DFT results

compound  space group  system  experimental value  functional  remark  result
hexagonal gallium monophosphide  -  +3% biaxial strain parallel to (11-20)  unstrained GaP (F-43m): thermal conductivity = 110 W/(m K) (300 K); unstrained GaP (cubic, F-43m): thermal conductivity = 0.77 W/(cm K) (300 K)  r2SCAN  -  lowest zone-center optical phonon frequency (negative if imaginary) 85.48 cm-1; lattice thermal conductivity (κ<sub>xx</sub> + κ<sub>yy</sub> + κ<sub>zz</sub>)/3 at 300 K 68.17 W/(m·K); in-plane (⊥ c) lattice thermal conductivity at 300 K 71.83 W/(m·K); isotopically pure lattice thermal conductivity κ<sub>pure</sub> at 300 K, averaged over x, y and z 72.32 W/(m·K)
Ca<sub>2</sub>PtGaN  P4/mmm, No. 123  -  -  PET-OMat-S (machine-learned potential)  -  incompressibility 60 GPa
TaMoW<sub>8</sub>  P-1, No. 2  -  -  EAM (force field)  -  G<sub>H</sub> 143.3 GPa; Young's modulus (Voigt–Reuss–Hill average) 368.9 GPa; Poisson's ratio from the Hill-averaged bulk and shear moduli 0.287; speed of sound (longitudinal, polycrystalline) 5.150 km s⁻¹; isotropic aggregate V<sub>S</sub> 2.813 km s⁻¹; elastic Debye temperature θ<sub>D</sub> 370.4 K
YCu2Al  R-3m  -  -  r2SCAN  -  electrical resistivity at 300 K 13 μΩ·cm
ordered Cs<sub>1.5</sub>K<sub>0.5</sub>PtH<sub>2</sub>  P-4m2, No. 115  -  -  PET-OMAD-S (machine-learned potential)  -  lowest zone-center optical phonon frequency (negative if imaginary) 11.86 cm-1
AuCrS2  No. 166  biaxial ε∥ = +2%, (10-10) plane  -  mBEEF  -  magnetic moment 0.0 μB/atom
BaAgCuZn  R3m  -  -  r2SCAN  -  electrical resistivity at 300 K 25 μΩ·cm
Cu<sub>2</sub>SnCl<sub>6</sub>  R-3, No. 148  -  -  LDA  -  G<sub>H</sub> 13.14 GPa; Young's modulus (Voigt–Reuss–Hill average) 34.43 GPa; single-crystal elastic constant C11 66.07 GPa; single-crystal elastic constant C12 32.75 GPa; single-crystal elastic constant C13 15.84 GPa
ScCd<sub>2</sub>BiO<sub>6</sub>  R3, No. 146  with the lattice vectors of ScZn<sub>2</sub>BiO<sub>6</sub>  -  r2SCAN  -  lowest zone-center optical phonon frequency (negative if imaginary) 100.5 cm-1; mean high-frequency relative permittivity 4.701; zero-frequency electronic refractive index (directional average) 2.168; birefringence n<sub>∥</sub> − n<sub>⊥</sub> relative to the optic axis -0.028
V<sub>2</sub>AgCu  P4mm, No. 99  -  -  r2SCAN  -  crystallographic density D<sub>x</sub> 8.135 g/cc; average nearest-neighbor distance ⟨d<sub>NN</sub>⟩ 2.562 Å; lattice parameter a 3.086 Å; c 5.858 Å; average Ag-site bond length (14 nearest neighbors) 2.850 Å
CrAu<sub>5</sub>  Cmmm, No. 65  with the lattice vectors of WAu<sub>5</sub>  -  AM05  -  density of states N(E) averaged over approximately E<sub>F</sub> ± 0.2 eV 0.363 states/eV per atom; spin polarisation near the Fermi level 1.96 %; maximum atom-resolved spin moment 3.838 μB
TlInS  Cmcm, No. 63  ε<sub>biax</sub> = -2.4% in the (001) plane, all other strains zero  -  MVS  -  density of states N(E) averaged over approximately E<sub>F</sub> ± 0.2 eV 0.140 states/eV per atom
hydrogen  P6<sub>3</sub>/mmc, No. 194  under an applied pressure of 1 GPa  -  r2SCAN+D3(BJ)  without LO-TO splitting  highest-frequency Γ mode without LO–TO splitting 4447 cm-1
YOs  P63/mmc  -  -  r2SCAN  -  in-plane ρ<sub>0</sub> × λ (⊥ c) 45.90 10⁻¹⁶ Ω m²; ρλ figure of merit for c-axis transport 6.604 10⁻¹⁶ Ω m²
In<sub>5</sub>Ga<sub>2</sub>P<sub>7</sub>  R3m, No. 160  -  -  PBEsol  -  isotropic aggregate V<sub>S</sub> 2.781 km s⁻¹; elastic Debye temperature θ<sub>D</sub> 320.5 K
ordered SnSe<sub>0.25</sub>S<sub>0.75</sub>  Cm, No. 8  -  -  PBEsol  -  volume 29 Å³/atom
ordered BeSiP<sub>1.5</sub>Sb<sub>0.5</sub>  C2, No. 5  -  -  WC  -  computed band gap 0.7 eV
Sr2AlIn3  Cm  -  -  PBEsol  -  volume 28 Å³/atom
rock-salt CaO  Fm-3m  +5.4% shear strain between [110] and [001]  unstrained CaO (Fm-3m): highest zone-centre phonon = 311 cm⁻¹  PBEsol  without LO-TO splitting  highest-frequency Γ mode without LO–TO splitting 274 cm-1
SrRu<sub>2</sub>O<sub>6</sub>  P-31m, No. 162  +1.6% biaxial strain parallel to (10-10)  -  PBEsol  -  volume 14 Å³/atom
barium metavanadate  C2/m, No. 12  -  -  PBEsol  without LO-TO splitting  highest-frequency Γ mode without LO–TO splitting 986 cm-1
cubic HfO2  Fm-3m  -  HfO2 (P21/c): highest zone-centre phonon = 773 cm⁻¹ (Raman scattering)  r2SCAN  doubtful; without LO-TO splitting  highest-frequency Γ mode without LO–TO splitting 593 cm-1
LaAl  P63/mmc  -  -  r2SCAN  -  volume 27 Å³/atom
CsInSe  Cmcm, No. 63  -  -  r2SCAN  -  volume 37 Å³/atom